Simulation summary

(001)-oriented rock-salt niobium(IV) carbide surface (Fm-3m), 6.7-Å-thick slab / DFT (r2SCAN) / work function: 3.52 eV [measured: NbC (Fm-3m): work function 4.1 eV]
(100)-oriented NiPdRuSi6 surface (I4mm), 5.9-Å-thick slab / DFT (PBE) / density of states within about 0.2 eV of the Fermi level: 0.406 states/eV per atom
MnSr2O4, (001) thin film, about 12 Å thick, with lead in place of the outermost strontium / DFT-LDA / density of states within about 0.2 eV of the Fermi level: 0.172 states/eV per atom / spin polarisation near the Fermi level: 84.15 % / largest spin moment on one atom: 2.587 μB
Fe4TeSeO12 (Cmmm) / SevenNet-0 (machine-learned potential) / shear modulus (Hill average): 84.41 GPa / Young's modulus (Hill average): 214.9 GPa / highest zone-centre vibration of the computed cell: 736.8 cm⁻¹ / energy of mixing from Fe2TeO6 and Fe2SeO6 in the P42/mnm structure: -0.395 meV/atom / Poisson's ratio (Hill average): 0.273 / longitudinal speed of sound in a polycrystal: 7.118 km/s
BiSn, (100) thin film, about 9 Å thick, with indium in place of the outermost tin / DFT (PBE) / calculated band gap: 0.00 eV
K2MnTe2 (Ibam), Sb substituting for Te, 12.5% Sb / DFT (PBE) / lattice constant a: 7.442 Å / lattice constant b: 14.35 Å / lattice constant c: 6.982 Å / mean distance from the doped site to its 2 nearest neighbours: 2.667 Å / change in volume per atom: -0.282 %
FeCo2Pt (Pmmm), (110) surface, 4.2 Å film / MACE-MPA-0 (machine-learned potential) / surface energy: 1.76 J/m²
ordered IrAl0.25Ga0.75 (Im-3m) / r2SCAN+rVV10 (remark: doubtful) / density of states within about 0.4 eV of the Fermi level: 0.316 states/eV per atom